Computed values

- Ca2Rh3As (R-3m), neutral H interstitial defect (H_i), relative to the pure elements, supercell of 24 atoms: PBEsol E_f -0.27 eV
- GaAlNP (P3m1): PBEsol B0 110 GPa
- K5LiSb2 (R-3m), (10-10) facet, thickness t = 5.1 Å: r²SCAN average distance from each atom to its closest neighbor 3.136 Å, height difference between the highest and lowest nuclei in the film 5.619 Å, minimum interatomic distance 2.613 Å
- CsRbO (R3m), (11-20) facet, thickness t = 4.1 Å: PBEsol surface energy 0.17 J m⁻²
- Hf3V8Mo (Cm), neutral Hf vacancy (next to 3 Hf, 1 Mo and 12 V), 36-atom cell, from the pure elements: r²SCAN E_f 4.06 eV
- Co2PtNi2Al5 (P4/mmm), (110) surface, 8.0 Å film: vdW-DF2 (remark: doubtful: it includes the strain energy of another functional's geometry) surface energy 1.16 J m⁻²
- HfPd6Zn5 (Cmmm), (010) facet, thickness t = 18.1 Å: HSE12 work function 4.17 eV
- SnGe4C2Si (I-4): r²SCAN E_form 0.47 eV per atom
- LaRuNiAs2 (P4/nmm), (100) surface, 8.5 Å film: PBEsol surface energy 1.43 J m⁻²
- SrAg2Al2 (P4/nmm), (110) facet, thickness t = 8.8 Å: r²SCAN average distance from each atom to its closest neighbor 2.742 Å, height difference between the highest and lowest nuclei in the film 7.572 Å, minimum interatomic distance 2.575 Å
- Fe2Pt3Ni (P4/mmm), (110) facet, thickness t = 7.6 Å: HSEsol (remark: doubtful: the run may have ended in a false, metastable or unconverged electronic or spin state) work function 4.73 eV
- Co5NiGa6 (Cmmm), (010) surface, 18.1 Å film: HSE06 (remark: doubtful) work function 4.52 eV
- Zr2Sn2S5Se3 (P3m1), As substituting for S (As_S) (site 4 of 5), 1 out of 20: LDA (remark: doubtful: the moment doesn't fit the electron count, so bands are partly filled on this k-mesh) total magnetic moment per cell 0.556 Bohr magnetons, largest local spin magnetic moment μ_spin 0.216 Bohr magnetons
- beta-FeB: r²SCAN density of states N(E) averaged over approximately EF ± 0.2 eV 0.592 states/eV per atom, spin polarisation of the electronic states near the Fermi level -35.96 %, largest local spin magnetic moment μ_spin 1.959 Bohr magnetons; vs observed: ordered moment 1.1 μB (for Fe, 4 K, magnetisation)
- LiCaAlN2 (P21/c), Ag substituting for Ca (Ag_Ca), 1 out of 8: PBEsol calculated largest spacing between adjacent energy levels near the Fermi level 2.316 eV, calculated energy gap between occupied and unoccupied states 0.000 eV
- Al5PAs2Sb2 (R3m), neutral Sb-on-P antisite defect (Sb_P), 70 atoms/cell: r²SCAN average outward displacement of the defect's nearest neighbors 0.206 Å, largest atomic shift in the host crystal 0.252 Å
- V3Ta2NbC6 (P4mm), neutral Ta vacancy (Vac_Ta) (site 2 of 2), 48 atoms/cell: r²SCAN density of states N(E) averaged over approximately EF ± 0.4 eV 0.451 states/eV per atom
- ZrCoGe (P4/nmm), (001) surface, 12.8 Å film: TM work function 3.05 eV
- SrZrAs2O8 (C2/m): r²SCAN B0 56 GPa
- MoVS3Se (P3m1), neutral Mo vacancy (Vac_Mo) (next to 6 S), 36 atoms/cell: r2SCAN+D3(BJ) density of states N(E) averaged over approximately EF ± 0.4 eV 0.217 states/eV per atom, spin polarisation of the electronic states near the Fermi level -33.72 %, total magnetic moment per cell 5.729 Bohr magnetons, largest local spin magnetic moment μ_spin 0.962 Bohr magnetons
- Cr3Si-type Nb3Si, Cd substituting for Si (Cd_Si), 1 out of 8: HSE06 density of states N(E) averaged over approximately EF ± 0.4 eV 0.842 states/eV per atom
- Sc4WRu5 (P4/mmm), neutral W-on-Ru antisite defect (W_Ru) (site 1 of 3), relative to the pure elements, supercell of 40 atoms: MACE-MPA-0 (machine-learned potential) E_f 2.35 eV
- TiS (P63/mmc), Se substituting for S (Se_S), 12.5% Se substitution: MS-PBEl density of states N(E) averaged over approximately EF ± 0.4 eV 0.598 states/eV per atom
- TaWGe2Si2 (P4/mmm), (110) facet, thickness t = 6.9 Å: HSE06 calculated E_gap 0.00 eV